Computed values

| Compound | Space group | Functional | Volume [Å³/atom] | measured |
|---|---|---|---|---|
| Ta4CS5 | C2/m | PET-OMAD-S (machine-learned potential) | 16.5 | - |
| Fe5Mn2Ni5 | C2/m | MEAM (force field) | 11.7 | - |
| MgZr3Ir2NiGa2 | Amm2, No. 38 | DFT (PBEsol) | 16.8 | - |
| Ti2Co3NiSi4 (titanium cobalt nickel silicide) | C222, No. 21 | PET-OMat-S (machine-learned potential) | 12.9 | - |
| silver gallium telluride (AgGaTe2) | P21/c, No. 14 | PET-OMat-S (machine-learned potential) | 31.1 | AgGaTe2 (I-42d): volume = 29.51 Å³/atom (diffraction) |
| W3S2Te4 | P-6m2, No. 187 | r2SCAN+rVV10 | 23.7 | - |
| orthorhombic SiAs2 | Pbam | r2SCAN+D3(BJ) | 23.1 | SiAs2 (Pa-3): volume = 18.21 Å³/atom (diffraction) |
| In4N2PSb | P1, No. 1 | r2SCAN meta-GGA | 22.2 | - |
| intermetallic HfZr2Ga2 | P4/mbm, No. 127 | SevenNet-l3i5 (machine-learned potential) | 19.9 | - |
| Y2AlGaO6 (yttrium aluminum gallium oxide) | P21/c, No. 14 | HSE06 hybrid DFT | 10.6 | - |
| AgHg2GaS2Se2 | Cm, No. 8 | DFT (PBEsol) | 24.7 | - |
| HfCrP | P-62m | HSE06 hybrid DFT | 14.1 | - |